DFT results

tetragonal pentatantalum trisilicide | revPBE | a-axis lattice constant: 6.580 Å | c-axis lattice parameter: 11.973 Å; vs measured: a = 6.516, c = 11.873 Å (experimental value quoted from Jiang and Junru 1988)